Calculated properties

According to RPBE, Ta2NbGe6 [C222] has a volume of 16.8 Å³/atom. At the DFT (PBE) level, WC-type tantalum monocarbide [P-6m2] shows a volume of 11.6 Å³/atom. Experiment gives TaC (Fm-3m) a volume of 11.04 Å³/atom (diffraction). At the GFN1-xTB (tight binding) level, ordered Sn0.625Si0.25Ge0.125 [I-42m] shows a volume of 29.1 Å³/atom. At the PET-OMat-S (machine-learned potential) level, W2MoSi6 [C222] shows a volume of 13.6 Å³/atom. At the DFT (PBEsol) level, B2 nickel monoaluminide shows a volume of 11.7 Å³/atom. In experiments on it, the volume is 11.96 Å³/atom (diffraction). At the DFT (PBE) level, TaTi2C3 [Immm] shows a volume of 10.6 Å³/atom. According to AM05, Sr4Hf4Pb4BiAs [P1] has a volume of 28.5 Å³/atom. At the DFT (PBE) level, Cs2PbSnI6 [P4/mmm] shows a volume of 51.3 Å³/atom.